Q: What does DFT (r2SCAN) give for hafnium indium nitride (HfIn₃N₄) [Pm3̄m, no. 221]?
A: The DOS near E_F (about ±0.2 eV) is 0.262 states/eV per atom.

Task: estimate the SG4 result for LaCu₂Ni₃ intermetallic [P6/mmm, no. 191].
Answer: DOS near E_F (about ±0.2 eV) 0.584 states/eV per atom

Q: What does WC give for ordered Hf₀.₅Ti₀.₅B₂ [P6/mmm, no. 191]?
A: The DOS near E_F (about ±0.2 eV) is 0.137 states/eV per atom.

Q: What does PBEsol+D3 give for InGa₃PSb₃ [Amm2, no. 38] (cell parameters taken from InGa₃PAs₃)?
A: The DOS near E_F (about ±0.2 eV) is 0.064 states/eV per atom.

Task: estimate the hybrid DFT (HSE06) result for TaPd₂Al intermetallic [P4/mmm, no. 123] (+1% biaxial strain parallel to (001)).
Answer: DOS near E_F (about ±0.2 eV) 0.487 states/eV per atom, average Fermi velocity 6.394 10⁵ m/s, strain energy per atom 1.790 meV atom⁻¹ and avg. in-plane stress (+ = tension) 2.070 GPa

Task: estimate the DFT (LDA) result for NbNi₂ intermetallic [Cmcm, no. 63] (+0.8% biaxial strain parallel to (001)).
Answer: DOS near E_F (about ±0.2 eV) 0.806 states/eV per atom

Task: estimate the DFT (r2SCAN) result for ordered Ta₀.₅Nb₀.₅W₂ [Cmm2, no. 35].
Answer: DOS near E_F (about ±0.2 eV) 0.490 states/eV per atom, Drude plasma energy ħω_p averaged over directions 6.220 eV and bulk resistivity × MFP, directional mean 9.827 10⁻¹⁶ Ω m²

Q: What does DFT (r2SCAN) give for lanthanum indium aluminum germanide (LaInAlGe₂) [P3m1, no. 156]?
A: The DOS near E_F (about ±0.2 eV) is 0.364 states/eV per atom, the Drude plasma energy ħω_p averaged over directions is 3.950 eV, the ω_p (basal plane) is 4.738 eV, the ħω_p,c is 1.385 eV, the bulk resistivity × MFP, directional mean is 22.03 10⁻¹⁶ Ω m² and the in-plane ρλ product is 15.67 10⁻¹⁶ Ω m².

Task: estimate the DFT (r2SCAN) result for ZrNb2W3 [P4/mmm].
Answer: DOS near E_F (about ±0.2 eV) 0.981 states/eV per atom

Task: estimate the LDA (VWN) result for ZnPd3 [I4/mmm].
Answer: DOS near E_F (about ±0.2 eV) 0.883 states/eV per atom and average Fermi velocity 2.655 10⁵ m/s

Task: estimate the optB88-vdW result for Ga2PSb [P3m1] (+0.5% uniaxial strain along [1-100]).
Answer: DOS near E_F (about ±0.2 eV) 0.042 states/eV per atom

Task: estimate the vdW-DF2 result for hafnium palladium silicide (Hf₂PdSi₂) [Immm, no. 71].
Answer: DOS near E_F (about ±0.2 eV) 0.622 states/eV per atom

Experimentally, Co4N (Pm-3m) has an ordered moment of 1.48 μB (film, for Co, 300 K, XMCD).
Task: estimate the r²SCAN+rVV10 result for antiperovskite Co₄N (under biaxial strain of +2.4% in the (001) plane, other dimensions fixed).
Answer: DOS near E_F (about ±0.2 eV) 0.962 states/eV per atom, spin polarisation near the Fermi level -80.64 %, largest on-site spin moment 2.117 Bohr magnetons, strain energy per atom 18.91 meV atom⁻¹ and avg. in-plane stress (+ = tension) 11.77 GPa

Q: What does DFT (r2SCAN) give for Hf₃Mn₂In intermetallic [Cmmm, no. 65] (remark: doubtful: a missing or small moment may come from starting with too little spin, or none)?
A: The DOS near E_F (about ±0.2 eV) is 0.689 states/eV per atom.

Task: estimate the WC result for yttrium gold germanide (YAu₂Ge₂) [I4/mmm, no. 139] (cell parameters taken from YPd₂Ge₂).
Answer: DOS near E_F (about ±0.2 eV) 0.236 states/eV per atom

Q: What does hybrid DFT (HSE06) give for Rh3Si [P4/mmm]?
A: The DOS near E_F (about ±0.2 eV) is 0.295 states/eV per atom, the spin polarisation near the Fermi level is -6.08 % and the largest on-site spin moment is 1.621 Bohr magnetons.